First-principles data

| compound | functional | mean atomic volume [A^3/atom] | observed |
|---|---|---|---|
| zinc-blende ZnPo | r2SCAN+SOC | 32.1 | volume 31.39 Å³/atom (diffraction) |